compound & symmetry & system & theory & result & measured \\
\hline
MgSnO$_{2}$F$_{2}$ & Pmmm, orthorhombic & - & r²SCAN & G-modulus 71 GPa; Young's modulus E 183 GPa & - \\
Ta-W compound Ta$_{7}$W & Im-3m, cubic & - & r²SCAN & G-modulus 72 GPa; Young's modulus E 194 GPa & - \\
chi-WCo$_{3}$ & - & - & r²SCAN & cell volume per atom 12 Å³ per atom & volume 11.69 Å³/atom (diffraction) \\
Pd-Zn compound PdZn & Cmmm, orthorhombic & - & r²SCAN & mass per unit volume 10.20 g cm⁻³; E$_{compound}$ − E$_{competing}$ phases 40 meV/atom; cohesive energy per atom 3.34 eV atom⁻¹; D(E$_{F}$) 0.26 per eV per atom & - \\
GeW$_{2}$O$_{6}$ & C2/c, monoclinic & - & r²SCAN+U & G-modulus 76 GPa; Young's modulus E 189 GPa & - \\
silver cadmium gallium telluride (Ag$_{3}$Cd$_{3}$Ga$_{11}$Te$_{20}$) & R3, rhombohedral & - & r²SCAN+rVV10 & cell volume per atom 31 Å³ per atom & - \\
CrHfSbO$_{6}$ & P-31c, trigonal & - & r²SCAN+U & bulk modulus B$_{0}$ 219 GPa & - \\
CaBiSiS4 & P4/nnc & - & r²SCAN & magnetization M 0.0 μB per atom & - \\
mercury antimonide (HgSb$_{2}$) & Pna2$_{1}$, orthorhombic & - & HSE06 & calculated band gap E$_{g}$ 0.6 eV & - \\
Ac2AgIn & Fm-3m & - & r²SCAN+rVV10 & mass per unit volume 8.61 g cm⁻³; E$_{compound}$ − E$_{competing}$ phases 22 meV/atom; cohesive energy per atom 3.77 eV atom⁻¹; D(E$_{F}$) 0.64 per eV per atom & - \\
tantalum tungsten silicide (Ta$_{2}$WSi$_{6}$) & I4/mmm, tetragonal & (110) surface & r²SCAN+rVV10 & γ$_{surf}$ 2.6 J m⁻² & - \\
Li₂RbI₂Br & Pmn2₁, orthorhombic & - & r²SCAN+rVV10 & G-modulus 4 GPa; Young's modulus E 11 GPa & - \\
RuRhAl2 & Fm-3m & (110) surface & PBEsol & work function Φ 4.8 eV & - \\
BaTe4 & Cmmm & no spin & r²SCAN+rVV10 & mass per unit volume 5.90 g cm⁻³; cohesive energy per atom 3.14 eV atom⁻¹; D(E$_{F}$) 0.347 per eV per atom & - \\
Sc$_{2}$BC$_{2}$ & I4/mmm, tetragonal & - & PBEsol & formation energy per atom -0.6 eV atom⁻¹ & - \\
zirconium sesquioxide (Zr$_{2}$O$_{3}$) & P-4m2, tetragonal & - & r²SCAN & cell volume per atom 11 Å³ per atom & - \\
Sc$_{4}$MgB$_{4}$ON$_{2}$ & P-3m1, trigonal & - & r²SCAN & bulk modulus B$_{0}$ 183 GPa & - \\
W$_{5}$B$_{4}$C$_{3}$ & P-6m2, hexagonal & wavelength: 633, thickness: 10 & r²SCAN & minimum principal-axis plasma energy ħω_p,min 1.89 eV; plasma frequency anisotropy ω$_{p}$,mid/ω$_{p}$,max along the principal axes 1; spectral reflectance at 633 nm 46 %; LSPR quality factor −ε′/ε″ (λ = 633 nm) 0.00; CIE L* 73; colour coordinate a* 3 & - \\
Ba3MgTe2S3 & P63/mcm & (11-20) surface & r²SCAN+rVV10 & work function Φ 2.7 eV & - \\
Sn$_{5}$TeS$_{4}$ & Cmc2$_{1}$, orthorhombic & temperature: 600, bands: hse06, carriers: holes, doping: 19 & AMSET without the carriers' screening of phonons (r²SCAN's bands fitted to HSE06's, with spin-orbit coupling) & hole mobility at 600 K (AMSET) 19 cm² V⁻¹ s⁻¹; AMSET-calculated p-type mobility at 600 K along the axis with the second-highest mobility 19 cm² V⁻¹ s⁻¹; relative contribution of polar optical phonons to hole scattering in the pure crystal at 600 K 84 %; polar optical phonon scattering rate of holes in the pure crystal at 600 K 123.9 per ps; μ$_{h}$ (p = 10¹⁹ cm⁻³, 600 K, AMSET) 17 cm² V⁻¹ s⁻¹; hole conductivity σ$_{p}$ from AMSET (10¹⁹ holes/cm³, 600 K) 28 S/cm & - \\
Tl-Sn compound TlSn$_{4}$ & P-3m1, trigonal & - & r²SCAN & mass per unit volume 6.56 g cm⁻³; cohesive energy per atom 2.90 eV atom⁻¹; D(E$_{F}$) 0.403 per eV per atom & - \\
nickel palladium oxide (NiPd$_{3}$O$_{8}$) & P4$_{3}$32, cubic & temperature: 300 & r²SCAN & r2SCAN-BTE phonon thermal conductivity at 300 K, maximised over all directions 54.43 W/(m·K); mean κ$_{lat}$ at 300 K with no phonon–isotope scattering (r2SCAN phonon BTE) 59.93 W/(m·K); 4ph scattering rate Γ$_{4ph}$ normalised by the total rate for heat-carrying modes at 300 K (BTE with r2SCAN force constants) 2.0 %; phonon mean free path at 50% cumulative lattice thermal conductivity at 300 K (BTE, r2SCAN) 307.5 nm; BTE-calculated LTC along the a axis at 300 K using r2SCAN 54.43 W/(m·K); b-axis lattice thermal conductivity at 300 K from the Boltzmann transport equation with r2SCAN 54.43 W/(m·K) & - \\
Cs2TlAsTe3 & P213 & (321) surface & r²SCAN+rVV10 & γ$_{surf}$ 0.3 J m⁻² & - \\
sodium copper oxide (NaCu$_{3}$O$_{2}$) & Ibam, orthorhombic & - & r²SCAN & formation energy per atom -0.8 eV atom⁻¹ & - \\